With HSE06+D3, we obtain for N [P42/mnm] (at 2 GPa) (remark: without LO-TO splitting) a highest optical phonon frequency at Γ of 2563 1/cm. In the lab, N2 (Pa-3) at ambient pressure shows a highest zone-centre phonon of 2328 cm⁻¹ (Raman).

With HSE06 hybrid DFT, we obtain for Al2IrRu2Ti [Cmmm, orthorhombic] a calculated band gap Eg of 0.0 eV.

With r²SCAN-L, we obtain for ordered NaBeAs0.5P0.5 [Imma, orthorhombic] a calculated band gap Eg of 1.7 eV.

With DFT (PBEsol), we obtain for AlPt6Zr [P4/mmm, tetragonal] an average volume per atom of 15 Å³/atom.

Calculations on Al2GaV3Zn6 [C2/m, monoclinic] with r2SCAN meta-GGA yield a unit-cell edge length a of 9.392 angstrom, a unit cell dimension b of 5.325 angstrom, a cell parameter along the c axis of 6.585 angstrom, a calculated density of 6.747 g cm⁻³, an average distance from each atom to its closest neighbor of 2.655 angstrom and a ∠(a, c) of the conventional cell of 91.48 °.

Calculations on tetradymite (Bi2STe2) (+3.38% shear strain between [1-100] and [0001]) with r²SCAN+rVV10 yield an average distance from each atom to its closest neighbor of 3.011 angstrom, a minimum first-shell distance around Bi of 3.000 angstrom and a distance from bismuth to the furthest atom in its first coordination sphere of 3.036 angstrom.

With DFT (PBEsol), we obtain for CaRuCdH6 [Cm] (remark: without LO-TO splitting) a highest optical phonon frequency at Γ of 1886 1/cm.

With PET-OMat-S (machine-learned potential), we obtain for Ba4N2HBr [R-3m] an average volume per atom of 27 Å³/atom.

Calculations on Pb2S2SnTe [P-3m1, trigonal] with MACE-MPA-0 (machine-learned potential) yield a bulk modulus B of 45 GPa.

Calculations on Co6N [P-31m] with MACE-MPA-0 (machine-learned potential) yield an average volume per atom of 10 Å³/atom.

Calculations on AsCa2O7V [Cm, monoclinic] (+1% uniaxial strain along [100]) with r2SCAN meta-GGA yield an E_strained − E_unstrained of 0.487 meV atom⁻¹ and a uniaxial stress (tension positive) of 1.084 GPa.

Calculations on LaZrGe [Fmmm] with r²SCAN+SOC yield a density of states within about 0.4 eV of the Fermi energy of 1.197 states/eV per atom.

Calculations on Zr8As3P [I4mm] with r2SCAN meta-GGA yield a density of states within about 0.4 eV of the Fermi energy of 0.555 states/eV per atom, a highest zone-center phonon frequency of the computed cell of 306.9 1/cm and a Zr2As–Zr2P mixing energy (P4/nmm endmembers as reference) of 3.649 meV atom⁻¹.

Calculations on ordered Ba2Mg0.5Cd0.5 [P4/mmm, tetragonal] with DFT (PBEsol) yield an average volume per atom of 45 Å³/atom.

Calculations on AgAuPtY [I-4m2, tetragonal] (+0.5% uniaxial strain along [001]) with HSE06 hybrid DFT yield a density of states within about 0.2 eV of the Fermi energy of 0.309 states/eV per atom, a ⟨vF⟩ of 6.812 10⁵ m/s, an E_strained − E_unstrained of 0.186 meV atom⁻¹ and a uniaxial stress (tension positive) of 0.667 GPa.

Calculations on zinc-blende beryllium monoxide (at 2 GPa) with r2SCAN meta-GGA yield an average volume per atom of 7 Å³/atom. In experiments on BeO (P63mc) at ambient pressure, the volume is 6.90 Å³/atom (diffraction).

Calculations on CsKMnF2Cl4 [I-4m2] with r²SCAN+rVV10 yield a CBM effective mass of 1.04 m0.

With r2SCAN meta-GGA, we obtain for F2FeO2Sr2 [I4/mmm, tetragonal] (-2.4% uniaxial strain along [110]) (remark: doubtful: two programs disagree under PBEsol) a cell parameter along the c axis of 12.97 angstrom and a distance from fluorine to the furthest atom in its first coordination sphere of 2.839 angstrom.

With r2SCAN meta-GGA, we obtain for GaIr2Mn [P4/mmm, tetragonal] (on the lattice of Ir2ZnGa) (remark: without LO-TO splitting) a highest optical phonon frequency at Γ of 291 1/cm.

With HSE06 hybrid DFT, we obtain for CuKSe [Cmcm, orthorhombic] an average volume per atom of 36 Å³/atom. Experimentally, CuKSe (P63/mmc) has a volume of 24.06 Å³/atom (diffraction).

With PET-MAD-S 1.6 (machine-learned potential), we obtain for Al8PAs3Sb4 [R3m] (remark: without LO-TO splitting) a highest optical phonon frequency at Γ of 435 1/cm.

With HSE06 hybrid DFT, we obtain for MgSe2 [I4/mcm, tetragonal] a calculated band gap Eg of 0.5 eV.

Calculations on GaLiNbRh [F-43m, cubic] with PET-OMat-S (machine-learned potential) yield a lowest zone-centre optic mode frequency (negative when imaginary) of 186.4 1/cm.

With r2SCAN meta-GGA, we obtain for Mg6NTl2 [Fm-3m, cubic] an average volume per atom of 19 Å³/atom.

With MACE-MPA-0 (machine-learned potential), we obtain for ordered Si0.25Ge0.75O2 [P-4, tetragonal] (-1.2% biaxial strain in the (001) plane) (remark: without LO-TO splitting) a highest optical phonon frequency at Γ of 988 1/cm.

With DFT (PBEsol), we obtain for Al5As4In2P3 [R3m, rhombohedral] (-1% biaxial strain in the (0001) plane) an average volume per atom of 23 Å³/atom.

Calculations on AlSiTi6 [P-6m2, hexagonal] with PET-OMat-S (machine-learned potential) yield an E_form of -0.4 eV atom⁻¹.

With r2SCAN meta-GGA, we obtain for Sc2Te [I4/mmm, tetragonal] (-3% biaxial strain in the (001) plane) a lowest zone-centre optic mode frequency (negative when imaginary) of 93.25 1/cm.

Calculations on HfRuZnZr [I4/mmm, tetragonal] with PET-MAD-S 1.6 (machine-learned potential) (remark: without LO-TO splitting) yield a highest optical phonon frequency at Γ of 207 1/cm.

With HSE06 hybrid DFT, we obtain for CoNb [P4/mmm, tetragonal] an average volume per atom of 14 Å³/atom.

With N12-SX, we obtain for GaAlNAs [P2221] (-2% biaxial strain in the (010) plane) (remark: doubtful: the average over energy may be far from the value at the Fermi level itself, and can even change the other way) a density of states within about 0.2 eV of the Fermi energy of 0.099 states/eV per atom.

Calculations on Ba4O5Zn [I4, tetragonal] with rigid-ion Morse (force field) (remark: doubtful: it relaxed to a cell whose proportions differ from the given one's by over 8%; without LO-TO splitting) yield a highest optical phonon frequency at Γ of 472 1/cm.